Computed values

According to r2SCAN+SOC, Co₂NbMg in P4/mmm, #123 has an electronic DOS in a window of about ±0.2 eV centered on the Fermi energy of 0.546 states/eV per atom, a largest on-site spin moment of 1.095 μB and a magnitude of the largest atomic orbital magnetic moment of 0.035 μB.
At the HSE06 level, In₂Pt₂CdMg in P4̄m2, #115 shows a computed VBM–CBM gap of 0.0 eV.
According to PET-OMAD-S (machine-learned potential), Sn₂MgS₃ in I4/mmm, #139 has a lowest optical phonon frequency at Γ (imaginary shown as negative) of 41.55 cm-1.
At the PET-MAD-S 1.6 (machine-learned potential) level, CdZrZn2 in P4/mmm (remark: doubtful: it relaxed to a cell whose proportions differ from the given one's by over 8%) shows a G_H of 30.13 GPa, a Young's modulus (Voigt–Reuss–Hill average) of 80.98 GPa, an elastic constant C11 of 111.2 GPa, an elastic constant C12 of 78.94 GPa, an elastic constant C13 of 75.71 GPa and an elastic constant C33 of 97.57 GPa.
According to OFR2, GaNb₂Hf₂ in I4/mmm, #139 has an electronic DOS in a window of about ±0.2 eV centered on the Fermi energy of 0.885 states/eV per atom.
According to HSEsol+SOC, InPt₃ in I4/mmm, #139 has a V/N of 16 Å3/atom. In the lab, InPt3 (Pm-3m) shows a volume of 15.86 Å³/atom (diffraction).
According to PET-OMat-S (machine-learned potential), PdHf₂Si₂ in Immm, #71 (at a pressure of 1.5 GPa) has a lowest optical phonon frequency at Γ (imaginary shown as negative) of 92.32 cm-1.
According to r²SCAN, AlGa₃NSb₃ in Pm, #6 has a density ρ of 5.496 g/cc, an average distance from each atom to its closest neighbor of 2.302 angstrom, a lattice parameter a of 6.611 angstrom, a unit cell dimension b of 3.964 angstrom, a c-axis length of 7.096 angstrom and a lattice angle β of the conventional cell of 90.79 °.
According to PBEsol, RhRbTe₂ in R3̄m, #166 has a computed VBM–CBM gap of 0.5 eV.
At the r²SCAN level, NbLi₃O₄ in I4/mmm, #139 (at a pressure of 3 GPa) shows a relative volume variation of -2.647 %.
According to PET-OMAD-S (machine-learned potential), HfScBa₂O₆ in Fm3̄m, #225 has a longitudinal sound velocity v_l (polycrystalline) of 5.923 km/s, a S-wave velocity of the polycrystalline material of 3.354 km/s and an elastic Debye temperature θ_D of 457.1 K.
At the r²SCAN level, SnSi₃ in P4̄m2, #115 (+3% uniaxial deformation along [100], cell otherwise fixed) shows an average distance from each atom to its closest neighbor of 2.458 angstrom, a minimum first-shell coordination distance d_min of Si of 2.408 angstrom and a largest Si–ligand distance in the first coordination shell of 2.594 angstrom.
According to r²SCAN, MnPdLaGe₂ in I4̄m2, #119 (at a pressure of 10 GPa) has a V/N of 18 Å3/atom.
At the r2SCAN+SOC level, AlCuSeS in Cc, #9 shows an enthalpy of mixing ΔH_mix from the I4̄2d end members CuAlSe₂ and CuAlS₂ of 5.260 meV/atom.
At the PET-OMat-S (machine-learned potential) level, SnAl₄SiSe₂ in I4̄, #82 shows an enthalpy of formation of -0.3 eV per atom.
At the HSE06 level, CrB-type YSi in Cmcm shows a V/N of 22 Å3/atom.
At the HSE06 level, AlInSbBi in Pmm2, #25 (under biaxial strain of -0.8% in the (010) plane) shows a computed VBM–CBM gap of 0.2 eV.
According to r²SCAN, Ir2PdGa3 in P4/mmm has a lattice parameter a of 2.915 angstrom, a c-axis length of 9.971 angstrom, a density ρ of 13.72 g/cc, an average distance from each atom to its closest neighbor of 2.631 angstrom, a minimum first-shell coordination distance d_min of Ga of 2.613 angstrom and a largest Ga–ligand distance in the first coordination shell of 3.248 angstrom.
At the HISS level, B2 NiMn in Pm-3m (+3% uniaxial strain along [111]) shows a V/N of 13 Å3/atom. Experimentally, unstrained NiMn (Pm-3m) has a volume of 13.23 Å³/atom (diffraction).
At the PET-OMat-S+D3(BJ) (machine-learned potential) level, AsNS₂F₆ in C2/m, #12 (at a pressure of 1 GPa) shows a V/N of 15 Å3/atom.
At the r²SCAN level, SnInPd₂ in P4/mmm, #123 shows a V/N of 18 Å3/atom.
At the GAM level, YAg3Ge in P4mm shows a V/N of 22 Å3/atom.
According to HSE06, Ag₂SCl₆ in C2/m, #12 has an enthalpy of formation of -0.2 eV per atom.
According to r2SCAN+D3(BJ)-ATM, ZrBa₆Se₅O₃ in Fmm2, #42 has a hole conductivity effective mass (directional harmonic mean) of 1.433 mₑ.